wurtzite ZnO, +0.75% uniaxial strain along [0001] by DFT-PBEsol → a 3.223 Å, unit-cell edge length c 5.255 Å, volumetric mass density 5.717 g/cm3, nearest-neighbor distance averaged over all atoms 1.971 Å, d$_{min}$(Zn–first shell) 1.971 Å, d$_{max}$ from Zn to its first coordination shell 1.978 Å [experimental value: unstrained ZnO (P63mc): a = 3.25, c = 5.2 Å; unstrained ZnO (hexagonal (6mm), P63mc): density 5.68 g/cm³ (single crystal)]
w-BN by rev-vdW-DF2 → a 2.551 Å, unit-cell edge length c 4.221 Å, volumetric mass density 3.464 g/cm3, nearest-neighbor distance averaged over all atoms 1.565 Å, shortest interatomic distance involving B 1.565 Å [experimental value: a = 2.55, c = 4.215 Å (wurtzite (B4), X-ray powder diffraction), density 3.48 g/cm³ (wurtzite, 300 K)]
rhombohedral Sb by DFT-PBEsol → a 4.322 Å, unit-cell edge length c 11.07 Å, volumetric mass density 6.771 g/cm3, nearest-neighbor distance averaged over all atoms 2.924 Å, d$_{min}$(Sb–first shell) 2.924 Å, d$_{max}$ from Sb to its first coordination shell 2.924 Å [experimental value: a = 4.301, c = 11.26 Å (A7 rhombohedral (hexagonal axes)), density 6.7 g/cm³ (rhombohedral, 293 K)]
tetragonal ordered Ge$_{0.75}$Si$_{0.25}$ (space group P$\bar{4}$m2, no. 115) by DFT-r2SCAN → a 3.966 Å, unit-cell edge length c 5.604 Å, volumetric mass density 4.635 g/cm3, nearest-neighbor distance averaged over all atoms 2.418 Å, d$_{min}$(Ge–first shell) 2.409 Å, d$_{max}$ from Ge to its first coordination shell 2.447 Å
w-InN, at 15 GPa by DFT-PBEsol → a 3.431 Å, unit-cell edge length c 5.521 Å, volumetric mass density 7.599 g/cm3, nearest-neighbor distance averaged over all atoms 2.089 Å, d$_{min}$(In–first shell) 2.089 Å, d$_{max}$ from In to its first coordination shell 2.098 Å [experimental value: InN (P63mc) at ambient pressure: a = 3.533, c = 5.692 Å, density 6.88 g/cm³]
zinc-blende CdTe (space group F-43m), at 4 GPa by DFT-PBEsol → a 6.322 Å, volumetric mass density 6.309 g/cm3, nearest-neighbor distance averaged over all atoms 2.737 Å, d$_{min}$(Cd–first shell) 2.737 Å, d$_{max}$ from Cd to its first coordination shell 2.737 Å, relative change in volume ΔV/V$_0$ -7.671 % [experimental value: CdTe (F-43m) at ambient pressure: density 5.85 g/cm³ (300 K); CdTe (zincblende, F-43m) at ambient pressure: a = 6.48 Å (300 K)]
rock-salt SrS (space group Fm-3m), at 2 GPa by DFT-PBEsol → a 5.908 Å, volumetric mass density 3.856 g/cm3, nearest-neighbor distance averaged over all atoms 2.954 Å, d$_{min}$(Sr–first shell) 2.954 Å, d$_{max}$ from Sr to its first coordination shell 2.954 Å, relative change in volume ΔV/V$_0$ -3.418 % [experimental value: SrS (Fm-3m) at ambient pressure: a = 6.02 Å (298 K); SrS (cubic, Fm-3m) at ambient pressure: density 3.7 g/cm³ (288 K)]
rhombohedral AlLaO$_3$, at 3 GPa by DFT-r2SCAN → a 5.338 Å, unit-cell edge length c 13.04 Å, volumetric mass density 6.624 g/cm3, nearest-neighbor distance averaged over all atoms 2.017 Å, d$_{min}$(Al–first shell) 1.891 Å, d$_{max}$ from Al to its first coordination shell 1.891 Å [experimental value: AlLaO3 (perovskite, R-3c) at ambient pressure: a = 3.78 Å; AlLaO3 (rhombohedral perovskite, R-3c) at ambient pressure: density 6.51 g/cm³]
cubic AlAs, at 2 GPa by DFT-PBEsol → a 5.624 Å, volumetric mass density 3.804 g/cm3, nearest-neighbor distance averaged over all atoms 2.435 Å, d$_{min}$(Al–first shell) 2.435 Å, d$_{max}$ from Al to its first coordination shell 2.435 Å, relative change in volume ΔV/V$_0$ -2.590 % [experimental value: AlAs (F-43m) at ambient pressure: density 3.73 g/cm³ (300 K); AlAs (zincblende, F-43m) at ambient pressure: a = 5.62 Å (298 K)]
WC-type ZrTe by DFT-PBEsol → a 3.738 Å, unit-cell edge length c 3.856 Å, volumetric mass density 7.787 g/cm3, nearest-neighbor distance averaged over all atoms 2.894 Å [experimental value: a = 3.764, c = 3.86 Å (295 K, powder X-ray diffraction)]
rocksalt RbBr (space group Fm$\bar{3}$m, no. 225) by DFT-PBEsol → a 6.842 Å, volumetric mass density 3.429 g/cm3, nearest-neighbor distance averaged over all atoms 3.421 Å, mean Br–neighbor distance (6 nearest neighbors) 3.421 Å [experimental value: a = 6.85 Å, density 3.35 g/cm³ (face-centred cubic)]
cubic C (space group Fd$\bar{3}$m, no. 227), at 6 GPa by DFT-PBEsol → a 3.541 Å, volumetric mass density 3.593 g/cm3, nearest-neighbor distance averaged over all atoms 1.533 Å, d$_{min}$(C–first shell) 1.533 Å, d$_{max}$ from C to its first coordination shell 1.533 Å, relative change in volume ΔV/V$_0$ -1.291 % [experimental value: C (diamond, Fd-3m) at ambient pressure: a = 3.567 Å (300 K), density 3.515 g/cm³ (293 K)]
cubic GaAs, at 2 GPa by DFT-PBEsol → a 5.612 Å, volumetric mass density 5.437 g/cm3, nearest-neighbor distance averaged over all atoms 2.430 Å, d$_{min}$(Ga–first shell) 2.430 Å, d$_{max}$ from Ga to its first coordination shell 2.430 Å, relative change in volume ΔV/V$_0$ -2.760 % [experimental value: GaAs (F-43m) at ambient pressure: a = 5.653 Å (300 K, bulk); GaAs (zincblende, F-43m) at ambient pressure: density 5.32 g/cm³ (300 K)]
rhombohedral Ba$_2$NH (space group R$\bar{3}$m, no. 166) by DFT-PBEsol → a 3.967 Å, unit-cell edge length c 20.44 Å, volumetric mass density 5.178 g/cm3, nearest-neighbor distance averaged over all atoms 2.798 Å, d$_{min}$(N–first shell) 2.737 Å, d$_{max}$ from N to its first coordination shell 2.737 Å [experimental value: a = 4.026, c = 20.493 Å (293 K, diffraction)]
rhombohedral KO$_3$Br (space group R3m, no. 160), +2.4% biaxial strain in the (0001) plane by DFT-r2SCAN → a 6.098 Å, volumetric mass density 3.246 g/cm3, nearest-neighbor distance averaged over all atoms 1.923 Å, d$_{min}$(K–first shell) 2.919 Å, d$_{max}$ from K to its first coordination shell 3.103 Å, relative change in the (0001) interplanar spacing -2.885 % [experimental value: unstrained KO3Br (R3m): a = 6.011, c = 8.152 Å; unstrained KO3Br (hexagonal, R3m): density 3.27 g/cm³ (298 K)]
rhombohedral GeTe by DFT-PBEsol → a 4.162 Å, unit-cell edge length c 10.47 Å, volumetric mass density 6.351 g/cm3, nearest-neighbor distance averaged over all atoms 2.833 Å, d$_{min}$(Ge–first shell) 2.833 Å, d$_{max}$ from Ge to its first coordination shell 3.119 Å [experimental value: a = 4.17, c = 10.66 Å (rhombohedral), density 6.14 g/cm³]